Simulation summary

Calculations on MgBeTe2 [I-42d] with r2SCAN+U yield a V/N of 27.8 A^3/atom.
Calculations on Ba3Gd2O7 [I4/mmm] with DFT-r2SCAN yield a formation energy per atom of -2.91 eV/atom.
With DFT-r2SCAN, we obtain for a (01-11) slab of quartz (SiO₂) [P3₂21, no. 154] a γ_surf of 1.26 J/m². As measured, SiO2 (quartz, P3121) has a mean surface energy of 0.78 J/m² (powder).
Calculations on rhombohedral LaFeO₃ with r2SCAN+U yield a formation energy per atom of -2.84 eV/atom. Measurements on LaFeO3 (Pnma) find a formation enthalpy of -1374 kJ/mol (298 K).
Calculations on MnNi₆As [P4/mmm, no. 123] with r2SCAN with spin-orbit coupling, self-consistent yield a magnetic anisotropy constant K (r²SCAN, self-consistent) of -0.18 MJ/m³ and a self-consistent r2SCAN magnetic anisotropy energy per magnetic atom of -0.015 meV.
Calculations on Mn₆FeZnN₂ [P4/mmm, no. 123] with DFT-r2SCAN (remark: the magnetic order is undecided) yield a net spin moment of 0.00 μ_B/atom.
Calculations on beta-FeB [Pnma, no. 62] with DFT-r2SCAN yield a shear modulus G of 165 GPa and a tensile modulus of 402 GPa. Experiment gives FeB (Pnma) a Young's modulus of 343 GPa (298 K).
With G0W0's levels and their symmetry (from r2SCAN, with HSE06's spin-orbit coupling), we obtain for 1T-ZrSe₂ [P-3m1, no. 164] (start: r²SCAN) a G₀W₀ margin of the topological class of 1.84 eV and an E_inv (G0W0, negative for inverted bands) of 1.84 eV.
With r2SCAN+rVV10, we obtain for InPO4·H2O [P-1] a net spin moment of 0.00 μ_B/atom.
With DFT-HSE06, we obtain for AlVO₃ [R-3, no. 148] a net spin moment of 0.00 μ_B/atom.
With DFT-r2SCAN, we obtain for a beta-NaN₃(01-12) slab a γ_surf of 0.16 J/m².
With DFT-r2SCAN, we obtain for Cs2MoCl6 [I4/mmm] a maximum atomic magnetic moment μ_max of 1.35 μ_B and a magnetisation μ0M of 0.00 T.
With r2SCAN+rVV10, we obtain for the (110) surface of SiI2Br [C2/m] a γ_surf of 0.10 J/m².
With HSE06 fit to orders, we obtain for Ni₂V₄O₉ [Cc, no. 9] (transition: Curie) a mean-field Curie temperature from HSE06 energy mapping of 162 K and a paramagnetic Curie temperature θp by energy-mapping analysis with HSE06 of -149 K.
With DFT-r2SCAN, we obtain for a Zr₅HgPb₃(0001) slab [P6₃/mcm, no. 193] a work function of 3.49 eV.
Calculations on Rb₂K(CO₃)F [C2, no. 5] with DFT-r2SCAN yield a V/N of 17.8 A^3/atom.
Calculations on ordered Hf₀.₇₅Zr₀.₂₅O₂ [I-42m, no. 121] with r2SCAN+rVV10 yield a bulk elastic modulus of 206 GPa.
Calculations on rock salt YSb [Fm-3m, no. 225] with DFT-r2SCAN yield a bulk elastic modulus of 64 GPa. Experimentally, YSb (Fm-3m) has a bulk modulus of 58 GPa.
With DFT-HSE06, we obtain for MgScO(BO₃) [Pmc2₁, no. 26] a calculated Eg of 5.29 eV.
Calculations on P₂Se₅ [Fdd2, no. 43] with diffusion Monte Carlo on cohesion (with LDA's fixed nodes) yield a DMC cohesive energy of 2.76 eV/atom.
Calculations on PdBe5 [F-43m] with the RPA on formation and cohesion (on r2SCAN's orbitals) yield an atomisation energy per atom within the random phase approximation (RPA) of 3.57 eV/atom and an ACFDT-RPA formation energy of -0.318 eV/atom.
Calculations on MnTe [F-43m, no. 216] with r2SCAN+rVV10 yield a volumetric mass density of 4.91 g cm⁻³, an E_hull (compound itself excluded from the hull) of 29 meV per atom and a cohesive energy (E_coh) of 3.52 eV/atom. As measured, MnTe (P63/mmc) has a cohesive energy of 585 kJ/mol (heats of formation). As measured, MnTe (α, NiAs type, P63/mmc) has a density of 6.062 g/cm³ (298 K, X-ray unit cell volume).
With DFT-r2SCAN, we obtain for the (010) surface of Cu2SiSeS2 [Imm2] a γ_surf of 0.38 J/m².
Calculations on the (100) surface of K2SiN2 [Ibam] with DFT-r2SCAN yield a γ_surf of 0.36 J/m².
Calculations on SrSiN2 [Cmce] with DFT-r2SCAN yield a volumetric mass density of 4.35 g cm⁻³, an E_hull (compound itself excluded from the hull) of -89 meV per atom and a cohesive energy (E_coh) of 5.40 eV/atom.
With DFT-r2SCAN, we obtain for Zn₄MnTe₄Se [I-4, no. 82] (remark: the magnetic order is undecided) a net spin moment of 0.50 μ_B/atom.
With r2SCAN+U+rVV10, we obtain for Ba₈Y₄CuMo₃O₂₄ [I4/m, no. 87] a net spin moment of 0.00 μ_B/atom.
Calculations on Y2CuGe4O12 [P-1] with DFT-HSE06 yield a calculated lowest direct bandgap of 4.54 eV, a volumetric mass density of 4.75 g cm⁻³ and an E_hull (compound itself excluded from the hull) of 0 meV per atom.
Calculations on Sr₂IrN₂ [I4/mmm, no. 139] with DFT-r2SCAN yield a V/N of 19.1 A^3/atom.
Calculations on ZrSbSe [Immm, no. 71] with r2SCAN+rVV10 yield a net spin moment of 0.00 μ_B/atom.
With DFT-r2SCAN, we obtain for a Sr₂NiRh₂(010) slab [Cmce, no. 64] a work function of 2.53 eV.
Calculations on HfP₂S₆ [Fdd2, no. 43] with DFT-r2SCAN yield a shear modulus G of 6 GPa and a tensile modulus of 15 GPa.